Crystal & Space group & Case & measured & Theory & Remark & Highest-frequency Γ mode without LO–TO splitting [cm⁻¹] \\
\hline
tetragonal K5AuI4 & I4/mmm, No. 139 & - & - & r²SCAN & without LO-TO splitting & 130 \\
rhombohedral Mg2RuGa3 & R-3m, No. 166 & biaxial ε∥ = -2%, (0001) plane & - & GGA-PBEsol & without LO-TO splitting & 333 \\
orthorhombic Ga5N4As & Imm2, No. 44 & - & - & PET-OMat-S (machine-learned potential) & without LO-TO splitting & 615 \\
V4NbC4 & I4/m & - & - & r²SCAN & without LO-TO splitting & 708 \\
GeSn6C & P3m1 & +2.4% biaxial strain in the (0001) plane & - & PET-MAD-S 1.6 (machine-learned potential) & without LO-TO splitting & 541 \\
Ni2Ge & P63/mmc & +1% biaxial strain in the (11-20) plane, other dimensions held & - & HSE & without LO-TO splitting & 290 \\
Ba2ZnO3 & Pnma & - & - & GGA-PBEsol & without LO-TO splitting & 483 \\
Ag2GeSeTe2 & Cmc21 & - & - & r²SCAN & without LO-TO splitting & 239 \\
tetragonal SrZnW2O8 & I-4, No. 82 & - & - & SevenNet-l3i5 (machine-learned potential) & without LO-TO splitting & 866 \\
tetragonal Ga2S3 (gallium(III) sulfide) & I4_1md, No. 109 & - & Ga2S3 (Cc): highest zone-centre phonon 411 cm⁻¹ (powder, infrared spectroscopy) & GGA-PBEsol & without LO-TO splitting & 395 \\
rhombohedral PbCdSTe & R3m, No. 160 & - & - & PET-MAD-S 1.6 (machine-learned potential) & without LO-TO splitting & 224 \\
SOBr2 & P21/m & - & - & rVV10 & without LO-TO splitting & 1150 \\
zinc-blende indium phosphide & - & +1.2% [110]/[001] shear strain & unstrained InP (zincblende, F-43m): highest zone-centre phonon 308.2 cm⁻¹ (4.2 K, quoted from earlier work) & r²SCAN & without LO-TO splitting & 297 \\
tetragonal Rh8PdPt & P4/m, No. 83 & - & - & HSE & without LO-TO splitting & 239 \\
B3Al4P3As4 & R3m & - & - & r²SCAN & without LO-TO splitting & 712 \\
Hg2Zn3S5 & R3m & +2% uniaxial strain along [11-20], other dimensions held & - & r²SCAN & without LO-TO splitting & 329 \\